| Formula | Space group | Case | Method | Result | experimental value |
|---|---|---|---|---|---|
| Nb2SSe3 | - | sheet | r2SCAN | DOS within ~0.2 eV of E_F 0.737 states/eV per atom; average two-dimensional elastic modulus E_2D 88.45 N/m | - |
| SnSe2 | - | sheet | PBE | VBM depth below vacuum 6.05 eV | - |
| Mg₄PCl₅ | P6̄2m | - | optB88-vdW | mean atomic volume 25.0 Å³/atom | - |
| Ir2PtNi | Pmmm | - | r2SCAN | formation energy from the elements 0.09 eV atom⁻¹ | - |
| ordered AlAs₀.₈₇₅Sb₀.₁₂₅ | Pm | +2% biaxial strain in the (001) plane | GFN1-xTB (tight binding) | ΔE vs. the undeformed cell 4.870 meV per atom; mean in-plane stress σ_∥ (positive = tensile) 1.691 GPa | - |
| Ni₃CoSi₈ | Pmmm | - | r2SCAN | DOS within ~0.4 eV of E_F 0.157 states/eV per atom | - |
| MgZn3S4 | Amm2 | - | SCAN | calculated bandgap energy 2.66 eV | Zn0.75Mg0.25S (alloy, P63mc): band gap 3.95 eV (film, 300 K, optical transmission) |
| InLaO₃ | Imma | - | SevenNet-0+D3(BJ) (machine-learned potential) | formation energy from the elements -2.61 eV atom⁻¹ | - |
| WGdC₄ | Pbam | - | PBE+U | total magnetic moment per atom 1.22 Bohr magnetons per atom | - |
| Pt7Rh | P4/mmm | - | GFN1-xTB (tight binding) | lowest zone-center optical phonon frequency (negative if imaginary) 46.41 1/cm | - |
| MnPSe₃ | C2/m | - | rev-vdW-DF2 | maximum local spin moment 4.016 Bohr magnetons | MnPSe3 (R-3): ordered moment 4.67 μB (for Mn, give or take 0.15, at 15 K, by neutron total scattering, on a powder) |
| moncheite (PtTe₂) | - | +2% biaxial strain in the (10-10) plane | LDA | mean atomic volume 24.2 Å³/atom | unstrained PtTe2 (P-3m1): volume 24.43 Å³/atom (diffraction) |